Calculated properties

Task: estimate the PBEsol result for cubic perovskite CsMgCl3.
Answer: calculated band gap 4.13 eV
Experiment gives CsMgCl3 (P63/mmc) a band gap of 8.5 eV.

Q: What does optB88-vdW give for CoPdAgIn (space group No. 47) (remark: doubtful: it relaxed to a cell whose proportions differ from the given one's by over 8%)?
A: The net moment is 0.26 μB per atom.

Q: What does PBEsol give for NbNi2 (space group No. 191)?
A: The lowest optical phonon at the zone centre (negative if imaginary) is 30.24 cm⁻¹.

Q: What does r2SCAN give for Mg2Si3GeO10 (space group No. 2)?
A: The lowest optical phonon at the zone centre (negative if imaginary) is 161.9 cm⁻¹, the mean electronic relative permittivity is 2.961 and the long-wavelength refractive index (mean over directions) is 1.721.

Q: What does EAM (force field) give for NiAg4 (space group No. 87)?
A: The elastic constant C44 is 57.53 GPa, the highest zone-centre vibration of the computed cell is 177.4 cm⁻¹, the Poisson's ratio (Hill average) is 0.358, the longitudinal speed of sound in a polycrystal is 4.035 km/s, the transverse speed of sound in a polycrystal is 1.897 km/s and the elastic Debye temperature is 251.7 K.

Q: What does r2SCAN give for Mg2CdZnTe4 (space group No. 121)?
A: The density is 4.669 g/cm³, the mean distance to the nearest neighbour is 2.717 Å, the lattice constant a is 6.408 Å, the lattice constant c is 12.76 Å and the mean distance from the Te site to its 4 nearest neighbours is 2.773 Å.

Task: estimate the r2SCAN result for HfZrMo2Si2 (space group Cm).
Answer: mean distance from the Mo site to its 15 nearest neighbours 3.044 Å

Q: What does r2SCAN+D3(BJ) give for SO2 (space group No. 19) (under an applied pressure of 8 GPa)?
A: The longest distance from O to its first shell of neighbours is 1.452 Å and the change in volume is -27.04 %.

Task: estimate the LDA result for TaW2N3 (space group No. 8) (remark: doubtful: it includes the strain energy of another functional's geometry).
Answer: energy of formation -0.87 eV per atom

Q: What does r2SCAN-L give for WH (space group P63/mmc)?
A: The volume is 8.9 Å³ per atom.

Task: estimate the PBEsol result for Al4GaN3O3 (space group No. 25).
Answer: calculated band gap 2.99 eV

Q: What does r2SCAN+D4 give for InGaAl2Sb4 (space group P-4m2)?
A: The hole mass (harmonic mean over directions) is 0.134 m_e.

Q: What does MACE-MPA-0 (machine-learned potential) give for Sc6Tl2InS3 (space group C2/m)?
A: The lowest optical phonon at the zone centre (negative if imaginary) is 57.19 cm⁻¹.

Q: What does PET-OMAD-S (machine-learned potential) give for NaCaCdSb (space group No. 216)?
A: The bulk modulus is 32 GPa.

Task: estimate the PET-MAD-S 1.6 (machine-learned potential) result for CdZn4Se5 (space group I-4m2) (on the lattice of MgZn4Se5) (remark: without LO-TO splitting).
Answer: top optical phonon 238 cm⁻¹

Q: What does r2SCAN give for Ga3B2P3Sb2 (space group No. 160) (+1% (0001) biaxial strain)?
A: The lattice constant a is 3.831 Å, the lattice constant c is 46.99 Å, the density is 4.732 g/cm³, the mean distance to the nearest neighbour is 2.263 Å, the shortest distance from B to its first shell of neighbours is 1.970 Å and the longest distance from B to its first shell of neighbours is 2.283 Å.